DFT results

Crystal, Symmetry, System, Method, Remark, Result, measured
C26H26F2N2S3, P-1, -, PBEsol+D3(BJ), -, electron effective mass 3.20 m₀, -
Cd2Hg3S5, R3m, -, SOGGA, -, volume 25 Å³/atom, -
tetragonal HfCs2ClBr5, "I4mm, tetragonal", -, LDA, doubtful, electron effective mass 1.46 m₀, -
K3SF, Pm-3m, -, evGW@r2SCAN, -, absorption edge at α = 10 μm⁻¹ 5.934 eV; reflectivity at 589 nm 6.078 %; real part of the complex refractive index at 589 nm 1.654; imaginary part of the refractive index at 589 nm 0.000; real part of the complex refractive index at 193 nm 2.090; imaginary part of the refractive index at 193 nm 0.240, -
C4H5BrClN3, P-1, +3% biaxial strain in the (001) plane, rVV10, -, strain energy E_s 1.606 meV atom⁻¹; average of the two in-plane principal stresses (tension taken as positive) 0.623 GPa, -
MgPd6Ga, P4/mmm, -, PBEsol, -, volume 15 Å³/atom, -
tetragonal CuNpNO, "P4/nmm, tetragonal", -, MACE-MPA-0 (machine-learned potential), -, lowest Γ-point phonon frequency excluding acoustic modes (imaginary reported as negative) -70.88 cm⁻¹, -
rhombohedral TlGdSe2, "R-3m, rhombohedral", -, PBEsol, -, shear modulus (VRH average) 24.55 GPa; Hill-averaged Young's modulus 62.00 GPa; C11 74.88 GPa; C12 21.56 GPa; C13 31.26 GPa; C33 74.88 GPa, -
cubic RuHf3, "Pm-3n, cubic", -, r2SCAN, -, D_calc 13.82 g/cc; nearest-neighbor distance averaged over all atoms 2.753 Å; a-axis lattice constant 5.348 Å; avg. NN distance at the Hf site (14 neighbors) 3.107 Å, -
rhombohedral Ni2Pt3Co2, "R3m, rhombohedral", -, MACE-MPA-0 (machine-learned potential), -, E_form 0.0 eV per atom, -
rhombohedral CB4Cl6O, "R3m, rhombohedral", 0.5 GPa, optB88-vdW, -, electron effective mass 2.37 m₀, -
monoclinic Al5Ga3PAs7, "Pm, monoclinic", -, MACE-MPA-0 (machine-learned potential), -, bulk elastic modulus 79 GPa, -
hexagonal CdAlZr4C2, "P-6m2, hexagonal", -, PET-MAD-S 1.6 (machine-learned potential), -, shear modulus (VRH average) 60.23 GPa; Hill-averaged Young's modulus 152.8 GPa; C11 232.6 GPa; C12 53.24 GPa; C13 58.00 GPa; C33 189.1 GPa, -
Mo2Co3Al, Cmmm, on the lattice of Ti2Co3Al, r2SCAN, -, average DOS within approximately ±0.2 eV of the Fermi level 1.079 states/eV per atom, -
rhombohedral Al5In2P7, "R3m, rhombohedral", -, HSE06, -, volume 22 Å³/atom, -
chalcopyrite CuBS2, -, -, HSE06, -, a-axis lattice constant 5.025 Å; lattice constant c 8.948 Å; D_calc 4.071 g/cc; nearest-neighbor distance averaged over all atoms 2.025 Å; smallest first-neighbour distance of sulfur 1.938 Å; maximum first-shell S–neighbour separation r_max 1.938 Å, "a = 5.044, c = 8.947 Å (powder X-ray diffraction)"